Calculated properties

RbFrSb$_{3}$ in Fmmm; LC-ωPBE; calculated widest gap near the Fermi level: 3.872 eV; calculated gap between filled and empty levels: 3.872 eV
Zn$_{2}$CdMgO$_{4}$ in P2/m; HSE; calculated widest gap near the Fermi level: 2.269 eV; calculated gap between filled and empty levels: 2.269 eV
CuAsSe$_{2}$ in Pnma, Mn$_{\mathrm{Cu}}$, 6.25% Mn; HSE06+D3(BJ) (remark: doubtful: the moment doesn't fit the electron count, so bands are partly filled on this k-mesh); calculated widest gap near the Fermi level: 0.841 eV; calculated gap between filled and empty levels: 0.000 eV; net spin moment of the cell: 5.001 μB; largest spin moment on one atom: 4.423 μB
In$_{2}$Ba$_{3}$P$_{4}$ in C2/c, Si$_{\mathrm{In}}$, 1 in 8; HSE; calculated widest gap near the Fermi level: 1.744 eV; calculated gap between filled and empty levels: 0.000 eV
TiPbLa$_{2}$O$_{6}$ in R3; HSE; calculated widest gap near the Fermi level: 3.652 eV; calculated gap between filled and empty levels: 3.652 eV
Cd4HgS3Te2 in Cm; r²SCAN; calculated widest gap near the Fermi level: 0.565 eV; calculated gap between filled and empty levels: 0.565 eV
Ag$_{2}$SrGeS$_{4}$ in I222, Na$_{\mathrm{Ag}}$, 1 in 8; r²SCAN; calculated widest gap near the Fermi level: 1.051 eV; calculated gap between filled and empty levels: 1.051 eV [experiment: undoped Ag2SrGeS4 (tetragonal): band gap = 1.73 eV]
InAl3PAs3 in P3m1, neutral Al-on-In antisite, 32-atom cell; HSE; calculated widest gap near the Fermi level: 1.975 eV; calculated gap between filled and empty levels: 1.975 eV
fergusonite YNbO4 in C2/c, P substituting for O (3-fold site), 1 in 16; HSE; calculated widest gap near the Fermi level: 1.435 eV; calculated gap between filled and empty levels: 1.435 eV; net spin moment of the cell: 1 μB; largest spin moment on one atom: 0.441 μB [experiment: undoped YNbO4 (C2/c): optical gap = 4.3 eV (luminescence excitation spectrum)]
Cr$_{2}$FeO$_{4}$ in Cmcm, V$_{\mathrm{Fe}}^{0}$, 42-atom cell; r2SCAN+rVV10 (remark: doubtful: the moment doesn't fit the electron count, so bands are partly filled on this k-mesh); calculated widest gap near the Fermi level: 0.487 eV; calculated gap between filled and empty levels: 0.000 eV [experiment: undoped Cr2FeO4 (Fddd): band gap = 2.5 eV (single crystal, 10 K, optical conductivity onset from reflectivity)]
Sn$_{4}$AuK$_{3}$ in Pmmn; HSE; calculated widest gap near the Fermi level: 0.837 eV; calculated gap between filled and empty levels: 0.837 eV
Y2ScGaN4 in C2/m, neutral Y interstitial, 32-atom cell; DFT-LDA; calculated widest gap near the Fermi level: 0.766 eV; calculated gap between filled and empty levels: 0.000 eV
delafossite InCuO$_{2}$; GW (G₀W₀@r2SCAN); calculated widest gap near the Fermi level: 1.728 eV; calculated gap between filled and empty levels: 1.728 eV
PtBr$_{2}$I$_{2}$ in P-1, I$_{\mathrm{Br}}^{0}$ (site 1 of 2), 30-atom cell; r2SCAN+D3(BJ); calculated widest gap near the Fermi level: 0.959 eV; calculated gap between filled and empty levels: 0.959 eV
SrCuTeF in P4/nmm; HISS; calculated widest gap near the Fermi level: 2.910 eV; calculated gap between filled and empty levels: 2.910 eV
Ti$_{2}$Si$_{3}$C$_{5}$ in Imm2; r2SCAN+rVV10+SOC; calculated widest gap near the Fermi level: 1.132 eV; calculated gap between filled and empty levels: 1.132 eV
K2PbO3 in Cmc21, Bi substituting for Pb, 1 in 6; GGA-PBEsol (remark: doubtful: the moment doesn't fit the electron count, so bands are partly filled on this k-mesh); calculated widest gap near the Fermi level: 1.021 eV; calculated gap between filled and empty levels: 0.000 eV
Sb2Se2Te in R-3m; optB86b-vdW; calculated widest gap near the Fermi level: 0.379 eV; calculated gap between filled and empty levels: 0.379 eV
MgPb3S2Se2 in R3m, Bi substituting for Pb (next to 6 S), 1 in 12; HSE; calculated widest gap near the Fermi level: 0.592 eV; calculated gap between filled and empty levels: 0.000 eV
ZnLiCl$_{3}$ in Cmc2$_{1}$, Cu$_{\mathrm{Zn}}$, 1 in 6; HSE06+D3(BJ); calculated widest gap near the Fermi level: 3.311 eV; calculated gap between filled and empty levels: 2.489 eV; net spin moment of the cell: 1 μB; largest spin moment on one atom: 0.700 μB
AlGa$_{6}$YN$_{8}$ in P-42m, V$_{\mathrm{N}}^{0}$ (next to 3 Ga and 1 Y), 32-atom cell; HSE; calculated widest gap near the Fermi level: 1.409 eV; calculated gap between filled and empty levels: 0.000 eV
wolframite-type ScTaO4 in P2/c, C substituting for O (next to 2 Sc and 1 Ta), 1 in 16; r²SCAN (remark: doubtful); calculated widest gap near the Fermi level: 1.401 eV
Mo$_{2}$SSe$_{2}$Te in P3m1, V$_{\mathrm{S}}^{0}$, 24-atom cell; HSE; calculated widest gap near the Fermi level: 0.293 eV; calculated gap between filled and empty levels: 0.293 eV
CaV2O5 in Pmmn; HSE (remark: not the ground state; doubtful); calculated widest gap near the Fermi level: 3.124 eV
Cu2CdSiS4 in Pmn21; optB86b-vdW; calculated widest gap near the Fermi level: 1.060 eV; calculated gap between filled and empty levels: 1.060 eV [experiment: band gap = 2.45 eV (wurtz-stannite, 300 K, indirect)]
Ag$_{3}$Na$_{2}$KP$_{2}$ in R-3m, V$_{\mathrm{K}}^{0}$, 32-atom cell; HSE; calculated widest gap near the Fermi level: 1.182 eV; calculated gap between filled and empty levels: 0.000 eV
PdNaKS$_{2}$ in Cmc2$_{1}$, V$_{\mathrm{Pd}}^{0}$, 50-atom cell; HSE (remark: doubtful); calculated widest gap near the Fermi level: 1.677 eV; net spin moment of the cell: 2 μB
GaIn$_{5}$P$_{5}$As in Pmm2, V$_{\mathrm{P}}^{0}$ (site 4 of 5), 24-atom cell; HSE (remark: doubtful: the run may have ended in a false, metastable or unconverged electronic or spin state); calculated widest gap near the Fermi level: 0.682 eV; net spin moment of the cell: 0.250 μB; largest spin moment on one atom: 0.042 μB
SnPbO$_{3}$ in C2/c, N$_{\mathrm{O}}$ (site 1 of 3), 1 in 24; GW (G₀W₀@r2SCAN) (remark: doubtful); calculated widest gap near the Fermi level: 1.377 eV [experiment: undoped SnPbO3 (Fd-3m): band gap = 2.8 eV (powder, UV-vis diffuse reflectance)]
Ga$_{5}$PAs$_{3}$Sb in R3m, Bi$_{\mathrm{As}}$ (site 1 of 3), 1 in 12; HSE; calculated widest gap near the Fermi level: 0.380 eV; calculated gap between filled and empty levels: 0.380 eV
Ruddlesden–Popper Mn$_{2}$Ca$_{3}$O$_{7}$ in Cmc2$_{1}$, Al$_{\mathrm{Mn}}$, 25% Al; HSE (remark: not the ground state); calculated widest gap near the Fermi level: 1.257 eV; calculated gap between filled and empty levels: 0.000 eV; net spin moment of the cell: 8 μB; largest spin moment on one atom: 2.888 μB [experiment: undoped Mn2Ca3O7 (Cmc21): band gap = 1.29 eV (polycrystal, 295 K, diffuse reflectance)]
Al$_{2}$TeSe$_{4}$ in I4/m, Te$_{\mathrm{Se}}^{0}$, 28-atom cell; GW (G₀W₀@r2SCAN); calculated widest gap near the Fermi level: 2.388 eV; calculated gap between filled and empty levels: 2.388 eV